| Formula | Space group | System | Theory | Result | experimental value |
|---|---|---|---|---|---|
| vacancy-ordered double perovskite cesium hexachloroplumbate(IV) | Fm-3m, #225 | - | r2SCAN | computed smallest direct gap 1.708 eV | - |
| InSbSe3 | Cmc21, #36 | +3% uniaxial strain along [100] | GW (G0W0 from HSE06) | computed smallest direct gap 1.467 eV | unstrained InSbSe3 (Pnma): band gap = 0.92 eV (optical measurement) |
| PbSi5C6 | Pmm2, #25 | - | HISS | computed smallest direct gap 1.969 eV; hole mass (harmonic mean over directions) 0.632 m_e; shear modulus (Hill average) 181.4 GPa; Young's modulus (Hill average) 427.2 GPa; Poisson's ratio (Hill average) 0.177; longitudinal speed of sound in a polycrystal 9.415 km/s | - |
| PbHgS2 | Pmc21 | - | MVS | computed smallest direct gap 2.155 eV | - |
| MgCN2 (magnesium cyanamide) | R-3m, #166 | +2% biaxial strain in the (0001) plane | GLLB-SC | computed smallest direct gap 7.154 eV | - |
| Sn3HfS6Se2 | R-3m, #166 | - | LC-ωPBE+SOC | computed smallest direct gap 5.898 eV | - |
| Tl2BaTe4 | Cccm, #66 | - | HSE06 | computed smallest direct gap 0.969 eV | - |
| Rb2Na2HfTe4 | C222 | on the lattice of Cs2Na2HfTe4 | GW (G0W0 from r2SCAN) | computed smallest direct gap 3.719 eV | - |
| CsPbBr3 (cesium lead bromide) | R-3c, #167 | +3% biaxial strain in the (0001) plane, other dimensions held | evGW0@r2SCAN | computed smallest direct gap 3.458 eV | - |
| Pb2CdSn2S5 | R-3m | - | r2SCANh+SOC | computed smallest direct gap 0.554 eV | - |
| LiAg2SbS4 | I-4 | +1% uniaxial strain along [110] | mBJ | computed smallest direct gap 1.679 eV | - |
| Sc2GeSb2Te7 | P-3m1, #164 | - | HSE06 | computed smallest direct gap 0.788 eV | - |